Computed values

GGA-PBEsol run on cobalt monogermanide [Pm3̄m, No. 221] finished: density = 9.120 g/cc, average nearest-neighbor distance = 2.496 Å, cell length a = 2.883 Å, mean distance d_avg of the 8 nearest atoms from the Ge site = 2.496 Å [experimental value: CoGe (Ni3Sn4 type, C2/m): density = 8.24 g/cm³ (pycnometric)]
PET-OMat-S (machine-learned potential) run on Mo3SiC4 [P-43m] finished: lowest ω_opt(Γ) (< 0 if imaginary) = 141.6 cm-1
r2SCAN+D3(BJ) run on sulfur(IV) oxide [P4₁2₁2, No. 92] finished: cell volume per atom = 19.2 A^3/atom [experimental value: SO2 (Aea2): volume = 18.45 Å³/atom (143 K, diffraction)]
GGA-PBE run on Ta3Mo2C5 [Immm] finished: maximum distance from Ta to its first-shell neighbors = 2.220 Å
r²SCAN run on 2H-germanium, uniaxially strained by +3% along [112̄0] (remark: without LO-TO splitting) finished: ω_max(Γ) = 296 cm-1 [experimental value: unstrained Ge (4-layer polytype, P63/mmc): highest zone-centre phonon = 299 cm⁻¹ (powder, Raman)]
GGA-PBE run on V₂Hf₃Se₈Te₂ [P3m1, No. 156] finished: calculated VBM–CBM gap = 0.00 eV
GGA-PBEsol run on GeSi₅N₈ [Pm, No. 6], -1.6% equibiaxial strain in (001) finished: maximum distance from Si to its first-shell neighbors = 1.756 Å, lattice strain Δd/d_0 of the (001) planes = 1.189 %
MACE-MPA-0 (machine-learned potential) run on GaAlAs2 [Pmc21] finished: cell volume per atom = 23.6 A^3/atom
PBE+D3 run on Ga₈P₇As [Cm, No. 8] (remark: doubtful) finished: effective mass of electrons = 0.25 mₑ
r²SCAN run on Bi₄Pt₄GdLa₃ [P4̄3m, No. 215], uniaxially strained by +0.75% along [001] finished: magnetic moment = 0.59 Bohr magnetons per atom
LDA run on InZnScO₄ [R3m, No. 160] finished: calculated VBM–CBM gap = 1.82 eV
GGA-PBEsol run on TaVO5 [I4mm], at 4 GPa finished: cell length a = 5.074 Å, unit-cell parameter c = 8.987 Å, density = 4.476 g/cc, average nearest-neighbor distance = 1.782 Å
TPSS run on D022 TaAl3 [I4/mmm] finished: calculated VBM–CBM gap = 0.00 eV [experimental value: band gap = 0 eV (metallic, no gap)]
BLYP run on orthorhombic NiLi₂O₂ finished: calculated E_g^dir = 1.219 eV
GGA-PBEsol run on AgAu₃Sb [P2/m, No. 10] finished: DOS near E_F (about ±0.2 eV) = 0.346 states/eV per atom
SevenNet-0 (machine-learned potential) run on Ta₃Nb [P4/mmm, No. 123] (remark: without LO-TO splitting) finished: ω_max(Γ) = 120 cm-1
r2SCAN+rVV10 run on Ru₃Mn₃Ge₂ [Amm2, No. 38] finished: magnetic moment = 1.45 Bohr magnetons per atom
LDA run on hexagonal lanthanum oxysulphide, +2.25% shear, axes [112̄0] and [11̄00] finished: E_strain = 1.507 meV per atom, shear stress σ_s = 1.131 GPa
GGA-PBEsol run on Mn2Sb [P4/nmm], +4.5% shear strain between [001] and [110] (remark: not the ground state; doubtful) finished: near-E_F spin polarization = -14.85 %
GGA-PBE run on δ-tungsten mononitride finished: DOS near E_F (about ±0.2 eV) = 0.529 states/eV per atom, Fermi velocity averaged over the Fermi surface = 6.924 10⁵ m/s
r²SCAN run on NbSi₇C₈ [Cm, No. 8] finished: formation enthalpy = -0.19 eV per atom
WC run on GeBi2Te4, sheet (remark: without LO-TO splitting) finished: ω_max(Γ) = 163 cm-1
GGA-PBE run on h-MgO [P63/mmc], -0.8% biaxial strain in the (11-20) plane finished: lattice strain Δd/d_0 of the (112̄0) planes = 0.883 %
LDA run on α-gallium orthophosphate [P3₁21, No. 152], +2.4% equibiaxial strain in (0001) finished: effective mass of electrons = 0.50 mₑ
rev-vdW-DF2 run on PbGeMo₂Te₆ [R3, No. 146], +2% equibiaxial strain in (0001) finished: cell length a = 7.389 Å, unit-cell parameter c = 19.14 Å, density = 6.810 g/cc, average nearest-neighbor distance = 2.781 Å, minimum first-shell distance around Pb = 3.091 Å, maximum distance from Pb to its first-shell neighbors = 3.624 Å
PW91 run on CaCu5-type lanthanum pentanickel finished: magnetic moment = 0.24 Bohr magnetons per atom
GGA-PBE run on GaInN₂ [P3m1, No. 156] finished: cell volume per atom = 13.9 A^3/atom
PET-MAD-S 1.6 (machine-learned potential) run on ZnBeO₂ [P3m1, No. 156], +1.5% equibiaxial strain in (0001) finished: E_strain = 3.534 meV per atom, average of the two in-plane principal stresses (tension taken as positive) = 3.980 GPa
GGA-PBEsol run on Al₄Ga₂PAs₅ [P3m1, No. 156] finished: elastic stiffness constant C13 = 35.21 GPa, elastic stiffness constant C33 = 154.2 GPa, elastic stiffness constant C44 = 32.85 GPa, Poisson's ratio from the Hill-averaged bulk and shear moduli = 0.267, theoretical Vickers hardness (H_v, empirical model) = 6.133 GPa, longitudinal sound speed in the polycrystalline material = 5.632 km/s
MACE-MPA-0 (machine-learned potential) run on Pb₅C₃Ge₂ [P3m1, No. 156], at 1.5 GPa finished: cell volume per atom = 22.8 A^3/atom
MACE-MPA-0 (machine-learned potential) run on MnP-type nickel monosilicide, +2.4% equibiaxial strain in (001) finished: E_strain = 10.07 meV per atom, average of the two in-plane principal stresses (tension taken as positive) = 5.316 GPa
GGA-PBEsol run on SiGe₂Sb₄ [P2₁/m, No. 11] finished: mean distance d_avg of the 3 nearest atoms from the Sb site = 2.710 Å